[r2SCAN0] wurtz-kesterite Li₂ZnSnSe₄, on the r2SCAN structure: theoretical least direct gap = 3.48 eV; vs expt.: band gap = 2.0 eV (powder, diffuse reflectance)
[vdW-DF2] cubic yttrium scandium aluminium garnet (Y₃Sc₂Al₃O₁₂) in Ia3̄d: theoretical least direct gap = 4.21 eV; vs expt.: band gap = 6.0 eV (garnet, 298 K)
[HSE06] triclinic lanthanum copper manganese sulfide La₄Cu₆MnS₁₀ in P1̄, on the r2SCAN structure: theoretical least direct gap = 2.49 eV
[r2SCANh] zinc-blende boron antimonide: theoretical least direct gap = 3.47 eV
[revPBE] orthorhombic barium nickel tetrafluoride (BaNiF₄) in Cmc2₁: theoretical least direct gap = 1.71 eV
[HSE06] rutile-type manganous fluoride: theoretical least direct gap = 4.85 eV; vs expt.: band gap = 9.0 eV (rutile)
[r2SCAN0] tetragonal Sr₃Cu₂Sc₂O₅S₂ in I4/mmm, on the r2SCAN structure: theoretical least direct gap = 4.16 eV; vs expt.: optical gap = 3.1 eV (polycrystal, direct, bulk sample)
[B3LYP] PtAs2 in Pa-3, on the r2SCAN structure: theoretical least direct gap = 1.61 eV
[B3LYP] layered LiVO₂ in R3̄m: theoretical least direct gap = 3.19 eV
[BEEF-vdW] α-dibismuth trimolybdenum dodecaoxide (remark: it relaxed far from the starting structure): theoretical least direct gap = 2.98 eV; vs expt.: band gap = 2.88 eV
[HSEsol] orthorhombic barium lanthanum indium selenide BaLa₂In₂Se₇ in Pbam: theoretical least direct gap = 1.46 eV
[GLLB-SC] orpiment (As2S3) in P21/c, on the r2SCAN+rVV10 structure: theoretical least direct gap = 3.30 eV; vs expt.: As2S3 (phase not stated): smallest direct gap = 2.9 eV (single crystal, 10 K, strong direct-transition edge, optical absorption)
[evGW0] K3B6O10Cl in R3m, on the r2SCAN structure: theoretical least direct gap = 9.37 eV
[PBE+D3] monoclinic molybdenum(V) fluoride (MoF₅) in C2/m (remark: D3 may have made this false): theoretical least direct gap = 0.33 eV
[BLYP] filled skutterudite CeFe4P12 in Im-3: theoretical least direct gap = 0.39 eV; vs expt.: band gap = 0.13 eV (filled skutterudite, single crystal, fit to activated behaviour)
[evGW0] orthorhombic potassium silver vanadium sulfide K₂AgVS₄ in Fddd, on the r2SCAN+rVV10 structure: theoretical least direct gap = 3.15 eV
[HSE06] tetragonal barium terbium niobium oxide Ba₂TbNbO₆ in I4/m (remark: 4f levels left out): theoretical least direct gap = 4.65 eV
[PBE] monoclinic cobalt diphosphide (CoP₂) in P2₁/c: theoretical least direct gap = 0.50 eV; vs expt.: band gap = 0.34 eV (powder, temperature dependence of resistivity)
[PBEsol-1/2] paramelaconite (Cu₄O₃), on the r2SCAN structure: theoretical least direct gap = 0.26 eV; vs expt.: Cu4O3 (tetragonal paramelaconite, I41/amd): smallest direct gap = 1.65 eV (film, UV-vis transmittance and reflectance)
[B3LYP] sulvanite (Cu₃VS₄), on the r2SCAN structure: theoretical least direct gap = 2.75 eV
[vdW-DF3-opt2] cubic potassium cadmium cyanide (K₂Cd(CN)₄) in Fd3̄m: theoretical least direct gap = 5.97 eV
[HSEsol] alpha-quartz germanium(IV) oxide in P3₁21: theoretical least direct gap = 5.63 eV; vs expt.: band gap = 6.6 eV (hexagonal, quartz type)
[vdW-DF-cx] tetragonal gadolinium orthovanadate (GdVO₄) in I4₁/amd: theoretical least direct gap = 2.97 eV
[AM05] CsCl-type caesium iodide in Pm3̄m: theoretical least direct gap = 3.87 eV; vs expt.: band gap = 6.1 eV (CsCl type)
[LDA] alpha-GeTe in R3m: theoretical least direct gap = 0.49 eV
[PBE0] FeV2O4 in Fd-3m: theoretical least direct gap = 2.95 eV
[HSE06] CdI2-type germanium(II) iodide: theoretical least direct gap = 2.95 eV; vs expt.: band gap = 2.59 eV (optical measurement)
[QSGW with the vertex] trigonal palladium thiophosphate (Pd₃P₂S₈) in P3̄m1, on the r2SCAN+rVV10 structure: theoretical least direct gap = 3.08 eV
[BLYP] monoclinic bismuth manganese trioxide in C2/c: theoretical least direct gap = 0.94 eV; vs expt.: band gap = 0.9 eV (monoclinic distorted perovskite, powder, soft X-ray emission and absorption)
[HSEsol] calcite-type cobaltous carbonate: theoretical least direct gap = 4.49 eV
[r2SCAN0] monoclinic KYbSiS₄ in P2₁: theoretical least direct gap = 3.79 eV
[LC-ωPBE] rock-salt lanthanum monophosphide, on the r2SCAN structure: theoretical least direct gap = 4.64 eV